Computed values

Task: estimate the HSE06 result for Ga1 O4 V1 (P2/c).
Answer: calculated band-gap energy 2.81 eV

Task: estimate the HSE06 result for Se1 Sn1 (I4/m) (biaxially strained by +1.6% in the (001) plane, cell otherwise fixed).
Answer: calculated band-gap energy 1.79 eV
Measurements on unstrained Se1 Sn1 (orthorhombic layered (GeS type), Pnma) find a band gap of 0.8 eV (single crystal, 300 K, optical reflectance).